According to PBEsol, a W substitutional on In (W_In) in h-yttrium indium oxide (1 out of 6) (remark: doubtful: the moment doesn't fit the electron count, so bands are partly filled on this k-mesh) has a theoretical maximum gap around the Fermi energy of 1.286 eV and a theoretical HOMO-LUMO energy gap ΔE_HL of 0.000 eV. When undoped YInO3 (P63cm) is measured, the band gap is 3.8 eV (powder, diffuse reflectance edge).

At the vdW-DF3-opt1 level, Nb₂Pt₃ in Immm (remark: doubtful: it includes the strain energy of another functional's geometry) shows a ΔH_f of -0.7 eV atom⁻¹.

At the PBEsol level, Ta₈Al in C2/m (remark: doubtful: the k-mesh, or the interpolation on it, may be too coarse) shows a cell parameter a of 10.41 angstrom and a lattice constant b of 9.527 angstrom.

According to HSE12, a film with its surfaces parallel to the (110) planes of CaPdBi (~7 Å thick, outermost Ca replaced by La) has a density of states N(E) averaged over approximately E_F ± 0.2 eV of 0.450 states/eV per atom.

According to PBEsol, a Fe substitutional on Ni (Fe_Ni) in ZrNi₄Cu in F4̄3m (1 out of 16) has a density of states N(E) averaged over approximately E_F ± 0.4 eV of 0.722 states/eV per atom, a spin polarization near the Fermi level of -13.86 %, a total spin moment m_s of the cell of 3.301 μ_B and a highest spin magnetic moment among all atomic sites of 2.211 μ_B.

At the r²SCAN+D3(BJ)-ATM level, Cu₂RhSe₄ in P2/m shows a ΔH_f of -0.3 eV atom⁻¹.

At the HISS level, the (10-11) surface of CuAl4 in R-3m (9.7 Å film) shows a theoretical band gap E_g of 0.0 eV.

According to HSE06, the (001) surface of LaPd4Sn2 in P42/mnm (6.3 Å film) has a theoretical band gap E_g of 0.0 eV.

According to r²SCAN+D3(BJ), a two-dimensional structure of SbTeBr in P3m1 (layer count 3) (remark: doubtful) has an electron work function of 6.4 eV.

According to r²SCAN+D3(BJ), Ag₂MnI₄ in P4̄2m has a theoretical maximum gap around the Fermi energy of 2.452 eV and a theoretical HOMO-LUMO energy gap ΔE_HL of 2.452 eV.

At the LDA level, a (112̄0)-oriented surface of SrAuAg in P6̄m2 (thickness t = 4.7 Å) (remark: doubtful) shows an electron work function of 3.7 eV.

According to LDA, TlSe-type KInS₂ has an average electron effective mass of 0.26 m0.

According to SevenNet-l3i5 (machine-learned potential), a Zn substitutional on Al (Zn_Al) (site 1 of 2) in Ga₄Al₂N₃P₃ in P2 (1 out of 8) has a substitution energy E_sub of 1.4 eV.

According to PET-OMAD-S (machine-learned potential), ordered BaSb₁.₅As₀.₅P in P1 has an average volume per atom of 30 Å³ per atom.

According to LDA, a (112̄0)-oriented surface of ordered Sn₀.₈Ge₀.₂Te in R3̄m (thickness t = 8.8 Å) has a conduction band minimum below the vacuum level of 4.3 eV.

At the r2SCAN level, Ti2TaMoPt4Al8 in Fmm2 shows an average volume per atom of 16 Å³ per atom.

According to rev-vdW-DF2, a Sb substitutional on Sn (Sb_Sn) (next to 6 S) in ordered SnS₁.₅Se₀.₅ in P3m1 (1 out of 8) has a substitution energy E_sub of 0.9 eV.

At the PBEsol level, Pb substituting for In in InO in I4/mmm (5.56% Pb) shows a theoretical maximum gap around the Fermi energy of 0.230 eV and a theoretical HOMO-LUMO energy gap ΔE_HL of 0.000 eV.

At the PBEsol level, a B substitutional on C (B_C) in chromium gallium carbide MAX phase (x_B = 25%) shows a cell parameter a of 2.840 angstrom, a cell parameter along the c axis of 12.40 angstrom, an average distance from the dopant site to its 6 nearest neighbors of 1.993 angstrom and a change in cell volume per atom of 0.779 %.

According to PBEsol+D3, LiH3SO in C2/m (remark: doubtful: it includes the strain energy of another functional's geometry) has an energy of mixing ΔE_mix (reference states: LiH₃O₂ and LiH₃S₂, both in space group C2/m) of 74.56 meV atom⁻¹.

At the r²SCAN+SOC level, a W substitutional on Ti (W_Ti) (13-fold site) in Ti₆FeIn₂ in P6̄2m (1 out of 18) (remark: doubtful: it includes the strain energy of another functional's geometry) shows a substitution energy E_sub of 1.1 eV.

According to HSE06, a (010)-oriented surface of La₂C₂O in C2/c (thickness t = 6.4 Å) has a theoretical band gap E_g of 0.0 eV.

At the r²SCAN+rVV10 level, Cr at a substitutional site (Cr_Ag) (site 2 of 2) in 4H hexagonal silver (1 out of 36) shows a density of states N(E) averaged over approximately E_F ± 0.4 eV of 0.278 states/eV per atom, a spin polarization near the Fermi level of 3.14 %, a total spin moment m_s of the cell of 4.66 μ_B and a highest spin magnetic moment among all atomic sites of 4.126 μ_B.

At the HSE06 level, a (101̄0)-oriented surface of Y₂IrGa₃ in P6₃/mmc (thickness t = 9.4 Å) shows a density of states N(E) averaged over approximately E_F ± 0.2 eV of 0.373 states/eV per atom.

At the HSE06 level, a (112̄0)-oriented surface of LaPdP in P6₃/mmc (thickness t = 8.5 Å) shows a theoretical band gap E_g of 0.5 eV.

At the PBEsol+U level, a (100)-oriented surface of NpOSe in P4/nmm (thickness t = 9.5 Å) shows a theoretical band gap E_g of 0.3 eV.

At the HSE06 level, the (110) surface of MgCd4O5 in I4/mmm (9.3 Å film) shows a conduction band minimum below the vacuum level of 4.0 eV.

At the LDA level, a neutral Hf vacancy (V_Hf) (site 3 of 3) in Hf₅TiC₆ in P4/mmm (48-site supercell) shows a density of states N(E) averaged over approximately E_F ± 0.4 eV of 0.213 states/eV per atom.

According to r2SCAN, a Cr substitutional on Ti (Cr_Ti) in LiNbO3-type zinc metatitanate (1 out of 8) has a substitution energy E_sub of 4.0 eV.

At the HSE06 level, Hg substituting for Zn in Ba3Au2Zn2P4 in P-3m1 (1 in 8) (remark: doubtful: it includes the strain energy of another functional's geometry) shows a substitution energy E_sub of 0.7 eV.

According to PET-OMat-S (machine-learned potential), YbVO4 in I41/amd has an average volume per atom of 13 Å³ per atom. When it is measured, the volume is 12.87 Å³/atom (diffraction).

At the LDA level, the (100) surface of LaAg2Si2 in I4/mmm (4.3 Å film) shows a surface energy per unit area of 1.5 J m⁻².